Calculated properties

At the PBE level, the WCo (11-20) surface (space group P-6m2) (8.1 Å slab) (remark: doubtful) shows a work function φ of 4.2 eV.

According to HSE06@PBE, lead(II) oxalate (space group P-1) has a calculated bandgap energy of 4.1 eV.

According to SevenNet-l3i5 (machine-learned potential), Co3NiO6 (space group R3) has a volume of 9 Å3/atom.

According to SevenNet-l3i5 (machine-learned potential), a neutral vanadium-on-Co antisite defect in VCoSi (space group F-43m) (relative to the pure elements, supercell of 24 atoms) has an E_f of 2.1 eV.

At the SevenNet-l3i5 (machine-learned potential) level, the In3P2As (100) surface (space group I-4m2) (6.4 Å slab) shows a surface formation energy of 0.5 J m⁻².

At the r2SCAN level, the Zn5S3Te2 (100) surface (space group C2) (13.4 Å slab) shows an electron affinity χ of 4.0 eV.

According to r2SCAN, the wurtzite zinc monoxide (10-10) surface (space group P63mc) (11.2 Å slab) has a surface formation energy of 1.1 J m⁻².

At the PBE level, Zn4Hg4S4Te3Se (space group P3m1) shows an enthalpy of mixing ΔH_mix from the P3m1 end members ZnHgSSe and ZnHgSTe of 1.409 meV per atom.

According to PET-OMat-S (machine-learned potential), TiAlN2 (space group P3m1) (remark: without LO-TO splitting) has an ω_max(Γ) of 675 cm-1.

At the PBE level, SiGe2C2 (space group Cm) shows a volume of 14 Å3/atom.

According to r2SCAN, the tetragonal zirconium(IV) oxide (100) surface (10.8 Å slab) has a calculated bandgap energy of 4.0 eV. As measured, bulk ZrO2 (tetragonal, P42/nmc) has a band gap of 5.8 eV.

According to TPSS, a freestanding sheet of Hf2ZrS2Se4 (space group Cm) (1-layer slab) has an ionization energy of 5.9 eV.

According to PBE, neutral Ag_Cr in silver chromium diselenide (space group R3m) ((0001)-oriented, in-plane biaxial strain of +1%, supercell size 28 atoms) has a calculated largest gap near EF of 0.334 eV and a calculated HOMO-LUMO gap of 0.063 eV. When undoped AgCrSe2 (ordered layered phase, R3m) is measured, the band gap is 0.5 eV (single crystal, optical conductivity from reflectivity).

At the LDA level, the Hg4ZnS5 (11-20) surface (space group R3m) (8.3 Å slab) shows an ionization energy of 5.8 eV.

According to PBE+D3(BJ), neutral Ga_i in Ga4SeS3 (space group Pm) (32-atom supercell) (remark: doubtful: the moment doesn't fit the electron count, so bands are partly filled on this k-mesh) has a M_tot per cell of 0.892 Bohr magnetons and a maximum atom-resolved spin moment of 0.122 Bohr magnetons.

At the PET-OMat-S (machine-learned potential) level, Ga_Si in CdSiH6 (space group R-3) (substitution level 1/4) shows a substitution energy of 1.1 eV.

According to rev-vdW-DF2, a freestanding sheet of LiSbO2 (space group P4mm) (1-layer slab) (remark: doubtful) has an ionization energy of 5.1 eV.

At the MACE-MPA-0 (machine-learned potential) level, the MgCd4Te5 (100) surface (space group Imm2) (4.7 Å slab) shows a surface formation energy of 0.2 J m⁻².

At the RPBE level, the (0001) surface of In2S3 (space group R-3c) (11.7 Å film) (remark: doubtful: it includes the strain energy of another functional's geometry) shows a surface formation energy of 0.0 J m⁻².

At the HSE06@PBE level, the (11-20) surface of BeZn2S2Se (space group P3m1) (7.5 Å film) shows an ionization energy of 6.6 eV.

According to PBEsol, the matlockite-type BaFCl (100) surface (space group P4/nmm) (10.9 Å slab) has an electron affinity χ of 1.1 eV.

At the RPBE level, the NaCl-type caesium fluoride (110) surface (17.1 Å slab) shows an ionization energy of 5.0 eV.

According to r2SCAN, B substituting for Si in hexagonal diamond Si (space group P63/mmc) (1 in 36) has a lattice constant a of 3.792 Å, a cell length c of 6.298 Å, a mean distance between the dopant and its 4 nearest neighbours of 2.077 Å and a ΔV_atom/V_atom of -2.539 %.

At the HSE06 level, the (11-20) surface of ScAlN2 (space group P3m1) (6.7 Å film) shows a calculated minimum direct energy gap of 3.270 eV.

According to r2SCAN, the rock salt columbium carbide (001) surface (space group Fm-3m) (11.2 Å slab) has a work function φ of 3.6 eV. Experiment gives NbC (Fm-3m) a work function of 3.8 eV.

At the PBE level, the In2NP (11-20) surface (space group P3m1) (9.7 Å slab) shows a calculated bandgap energy of 0.3 eV.

According to PBE, neutral V_N (site 6 of 8) in Ge3Si3N8 (space group Pm) (28-atom supercell) has an average outward movement of the atoms coordinating the defect site of 0.138 Å and a max. displacement of host atoms of 0.850 Å.

According to rev-vdW-DF2, Pd2Te2SeS (space group Pm) has a DOS within ~0.4 eV of EF of 0.428 states/eV per atom.

At the revPBE level, AuCu3-type ScIn3 (remark: doubtful) shows a mean carrier speed at the Fermi energy of 5.747 10⁵ m/s.

According to r2SCAN, Na6SO5 (space group P3) has a CBM effective mass of 0.60 m_e.

According to HSE06, a freestanding sheet of CuTe2Cl has an electron affinity χ of 4.2 eV.

At the PW91 level, the AlBN2 (11-20) surface (space group P3m1) (7.1 Å slab) (remark: doubtful: it includes the strain energy of another functional's geometry) shows a surface formation energy of 1.1 J m⁻².